DFT results

[GLLB-SC] S1 Se2 Te1 Zn4 [Pmm2, No. 25], -2% uniaxial strain along [100]: mean electron effective mass = 0.14 m_e
[GFN1-xTB (tight binding)] B1 indium nitride, +0.8% biaxial strain in the (001) plane: energy relative to the unstrained cell = 1.945 meV/atom, mean in-plane stress, positive in tension = 2.446 GPa
[r²SCAN] C1 Ge3 Si3 Sn1 [Pm, No. 6], +1% biaxial strain in the (001) plane: lattice constant a = 6.691 Å, lattice constant b = 3.818 Å, lattice constant c = 6.700 Å, density = 4.457 g/cm³, mean distance to the nearest neighbour = 2.215 Å, shortest distance from Sn to its first shell of neighbours = 2.263 Å
[rVV10] WMo3O12 [Pm], -0.75% uniaxial strain along [100]: hole mass (harmonic mean over directions) = 1.761 m_e, energy relative to the unstrained cell = 0.366 meV/atom, uniaxial stress, positive in tension = -1.240 GPa
[PET-OMat-S (machine-learned potential)] Ge2 Nb1 Si6 Ti2 Zr1 [C222, No. 21]: volume = 15 Å³/atom
[GGA-PBE] ordered Cd0.5Mg0.5S [R3m, No. 160], +1% biaxial strain in the (0001) plane: volume = 25 Å³/atom
[r2SCAN+D3(BJ)] Te4 W1 Zr1 [Cm, No. 8], at 3 GPa: density of states within about 0.2 eV of the Fermi level = 0.395 states/eV per atom
[MACE-MPA-0 (machine-learned potential)] WSiC2 [I-42d], +2% biaxial strain in the (001) plane: volume = 12 Å³/atom
[HSE] Re2 S1 Se2 Te1 [P3m1, No. 156]: calculated band gap = 0.0 eV
[EAM (force field)] L10 NiCu [P4/mmm, No. 123], -2.4% biaxial strain in the (001) plane: volume = 11 Å³/atom
[GGA-PBE] Bi2O2Se (bismuth oxyselenide) [I4/mmm, No. 139]: hole mass (harmonic mean over directions) = 0.493 m_e; vs expt.: hole mass = 2.41 m_e (single crystal, longitudinal, ARPES)
[rev-vdW-DF2] Mo1 S1 Ta1 Te3 [P3m1, No. 156]: volume = 24 Å³/atom
[GGA-PBE] Al1 As1 B2 P2 [I-4m2, No. 119] (remark: without LO-TO splitting): highest zone-center phonon frequency = 685 cm-1
[r²SCAN] TaTi3Si3Ge [Pm]: volume = 15 Å³/atom
[GGA-PBE] Ag11 Cu1 Sn4 [Pm, No. 6], -2% biaxial strain in the (001) plane: calculated band gap = 0.0 eV
[HSE06@PBE] InS (indium monosulfide), atomically thin sheet: ionization energy = 6.9 eV